Simulation summary

NiAs-type NbS (P63/mmc), +3% biaxial strain in the (10-10) plane by LAK → density of electronic states g(E) within roughly 0.2 eV on either side of the Fermi level 0.717 states/eV per atom, ⟨v_F⟩ 5.085 10⁵ m/s, strain energy E_s 22.52 meV atom⁻¹, direction-averaged in-plane stress σ_ip (positive for tension) 7.349 GPa
akimotoite (magnesium metasilicate) by r2SCAN+D3(BJ) → cell volume per atom 9 Å^3/atom; vs expt.: volume 8.75 Å³/atom (diffraction)
Li2SrSiO4 (I-42m) by SCAN → enthalpy of formation -3.0 eV atom⁻¹
MgNbGa₂ (P4/mmm, no. 123), cell parameters taken from MgZrGa₂ by PBEsol+DMFT → calculated energy band gap 0.0 eV
Sb₄O₂S₂TeSe (Cm, no. 8) by rVV10 → orientationally averaged effective hole mass (harmonic average) 0.447 m_e, arithmetic mean of the Voigt and Reuss shear moduli 14.72 GPa, VRH-averaged elastic modulus E 37.46 GPa, highest Gamma-point phonon wavenumber of the calculated cell 540.4 cm⁻¹, alloy formation enthalpy from the C2/m parent compounds Sb₂OSSe and Sb₂OSTe 3.123 meV atom⁻¹, Poisson's ratio ν_H in the Hill approximation 0.273
TiSnO4 (I41md) by LDA → cell volume per atom 11 Å^3/atom
Cs₃RbBr₄ (Cmmm, no. 65), uniaxial strain ε = +3% along [001] by PBEsol → strain energy E_s 1.347 meV atom⁻¹, uniaxial stress (+ tensile, − compressive) 0.327 GPa
Ta₂Nb₂CN (P3m1, no. 156), biaxially strained by -2% in the (0001) plane by r2SCAN (remark: without LO-TO splitting) → highest Γ-point phonon frequency 658 cm⁻¹
Ga₂Al₂P₃Sb (P3m1, no. 156) by r2SCAN → enthalpy of formation -0.5 eV atom⁻¹
beta-TaNO (P2₁/c, no. 14) by HISS → calculated direct gap E_g,dir 3.965 eV; vs expt.: smallest direct gap 2.67 eV (powder, optical)
LaTeBr (P4/nmm, no. 129) by MS1 → cell volume per atom 31 Å^3/atom
SrAu2GaSn (I-4m2) by HSE06 (remark: without LO-TO splitting) → highest Γ-point phonon frequency 151 cm⁻¹
GaBAs₂ (P3m1, no. 156), biaxially strained by -1.2% in the (0001) plane by TM → cell volume per atom 17 Å^3/atom
CdLaAuGa (F4̄3m, no. 216) by MS-PBEl → calculated energy band gap 0.0 eV
scandium niobate (ScNbO₄) (C2/m, no. 12), biaxially strained by +2.4% in the (001) plane by HSE06 (remark: without LO-TO splitting) → highest Γ-point phonon frequency 878 cm⁻¹
NaC₂O₂ (C2/m, no. 12) by PBEsol+D3 → calculated energy band gap 2.3 eV